DFT results

According to PBE, CeAg2Ga2 [I4/mmm, tetragonal] has a maximum spin magnetic moment on a single atom of 1.066 μB.
At the PBE level, tetragonal NaLi<sub>2</sub>CuMoSe<sub>4</sub> [P-42m, tetragonal] (remark: not the ground state) shows a maximum spin magnetic moment on a single atom of 1.338 μB.
According to PBE+U, orthorhombic Li<sub>4</sub>Sc<sub>3</sub>Mn<sub>3</sub>O<sub>12</sub> [F222, orthorhombic] has a maximum spin magnetic moment on a single atom of 3.680 μB.
At the HSEsol level, a 2D form of HfMoSe2Te2 (remark: doubtful: differences from other cells or methods may come from unequal k-meshes, smearings or other settings) shows a maximum spin magnetic moment on a single atom of 1.541 μB.
According to PBE, Fe3GeC2 [P63/mmc] has a maximum spin magnetic moment on a single atom of 1.570 μB.
According to r2SCAN, orthorhombic Na<sub>5</sub>VF<sub>9</sub> [Pmc2<sub>1</sub>, orthorhombic] has a maximum spin magnetic moment on a single atom of 0.970 μB.
At the LDA level, cubic La<sub>2</sub>MnNiO<sub>6</sub> [Fm-3m, cubic] shows a maximum spin magnetic moment on a single atom of 2.497 μB. Experimentally, La2MnNiO6 (double perovskite) has an ordered moment of 3 μB (ceramic, for Mn, neutron diffraction).
At the PBE+U level, cubic Eu<sub>3</sub>Ru<sub>6</sub>Al<sub>2</sub> [Im-3m, cubic] shows a maximum spin magnetic moment on a single atom of 6.780 μB.
According to PBE, triclinic LiMnO<sub>2</sub> [P-1, triclinic] has a maximum spin magnetic moment on a single atom of 3.477 μB. When LiMnO2 (Pmmn) is measured, the ordered moment is 3.69 μB (for Mn, at 11 K, by neutron diffraction, on a powder).
At the LDA level, Cd2MnSeTe2 [Imm2] (-2% biaxial strain in the (001) plane) shows a maximum spin magnetic moment on a single atom of 4.671 μB.
According to r2SCAN, rhombohedral Fe<sub>6</sub>TeSe<sub>5</sub> [R32, rhombohedral] has a maximum spin magnetic moment on a single atom of 3.150 μB.
At the r2SCAN level, orthorhombic MnNiF<sub>4</sub> [Cmmm, orthorhombic] shows a maximum spin magnetic moment on a single atom of 4.149 μB.
At the r2SCAN level, monoclinic La<sub>2</sub>CrFeO<sub>6</sub> [P2<sub>1</sub>/c, monoclinic] shows a maximum spin magnetic moment on a single atom of 4.090 μB.
At the PBEsol level, tetragonal LiMnAs [P4/nmm, tetragonal] shows a maximum spin magnetic moment on a single atom of 3.347 μB. As measured, it has an ordered moment of 3.72 μB (tetragonal, antiferromagnetic, for Mn, 1.6 K, neutron powder diffraction).
According to PBE, a sheet of CrPS4 (+1% biaxial strain in its plane) has a maximum spin magnetic moment on a single atom of 3.144 μB.
At the HSEsol level, FeNiH4 [Cmmm] shows a maximum spin magnetic moment on a single atom of 2.508 μB.